Computed values

1. ZnSn₃O₄ (P4mm): optB88-vdW theoretical E_g 1.18 eV
2. CdTeMoO₆ (P4̄2₁m), +2.4% biaxial strain in the (001) plane: optB88-vdW theoretical E_g 3.08 eV [lab value: unstrained CdTeMoO6 (tetragonal, P-421m): band gap 3.59 eV]
3. Zr₃CN₂ (Immm), +3.6% shear strain between [001] and [010]: LDA theoretical E_g 0.00 eV
4. Mo₂SSe₂Te (P3m1): GGA-PBE theoretical E_g 0.43 eV
5. Cr2HfTiN4 (P2/m): revPBE (remark: doubtful) theoretical E_g 0.00 eV
6. Ca₂HfZrS₆ (R3): B3LYP theoretical E_g 2.88 eV
7. L10 MnPd (P4/mmm): PW91 theoretical E_g 0.00 eV
8. LiNbBr₆ (R3̄): GGA-PBEsol theoretical E_g 1.21 eV
9. BaTaSbO6 (F-43m): HSE06@PBE theoretical E_g 4.54 eV
10. Zr₂AlC MAX phase, -2% biaxial strain in the (0001) plane: r²SCAN theoretical E_g 0.00 eV
11. Mo₄S₆TeSe, freestanding sheet: GLLB-SC theoretical E_g 2.28 eV
12. LiHN₂O₆ (R32): PBE+D3(BJ) theoretical E_g 0.00 eV
13. HfZr₃O₈ (I4̄2m): HSE theoretical E_g 5.84 eV
14. TiTa (Cmmm), -1% biaxial strain in the (010) plane: GGA-PBE theoretical E_g 0.00 eV
15. NbTaSi₄ (Amm2): GGA-PBE theoretical E_g 0.00 eV
16. Nb₂HfSi₆ (C222): GGA-PBEsol theoretical E_g 0.00 eV
17. Co₂NiGe₆ (P3̄m1), on the lattice of Co2NiSi6: GGA-PBE theoretical E_g 0.00 eV
18. lithium arsenide (P6₃/mmc): HSE06@PBE theoretical E_g 1.20 eV
19. K₂PbCuCl₆ (Fm3̄m), at 1 GPa: PBE+D3(BJ) theoretical E_g 0.00 eV
20. CuGaOTe (R3m), at 2 GPa: GGA-PBE theoretical E_g 0.00 eV
21. zirconium oxysulfide (F4̄3m): GGA-PBE theoretical E_g 1.16 eV
22. SnGeSiTe₆ (Cc): HSE06@PBE theoretical E_g 0.81 eV
23. CdSeMoO6, sheet: LDA theoretical E_g 3.27 eV
24. Na₅InS₄ (P2₁/m), -0.75% biaxial strain in the (010) plane: GGA-PBEsol theoretical E_g 1.96 eV
25. WMoO6, sheet: HSE06@PBE theoretical E_g 2.85 eV
26. InNaO (P4/mmm), +0.75% biaxial strain in the (001) plane: PBE+SOC theoretical E_g 0.00 eV
27. Al₂PSb (P3m1), -3% uniaxial strain along [11-20], other dimensions held: HSE06@PBE theoretical E_g 0.83 eV
28. Cd₆S₃Se₂Te (P31m): LDA theoretical E_g 0.39 eV
29. t-hafnia, -1.5% uniaxial strain along [100]: HSE06@PBE theoretical E_g 6.39 eV [lab value: unstrained HfO2 (phase not stated): band gap 5.8 eV (approximate value)]
30. chalcopyrite MgSiSb₂: LDA theoretical E_g 0.85 eV
31. PtPd2NiSi4 (Pm), +2% biaxial strain in the (001) plane: GGA-PBE theoretical E_g 0.00 eV
32. spinel cadmium indium sulfide: HSEsol theoretical E_g 2.19 eV [lab value: band gap 2.3 eV (thiospinel, powder, UV-vis/NIR diffuse reflectance)]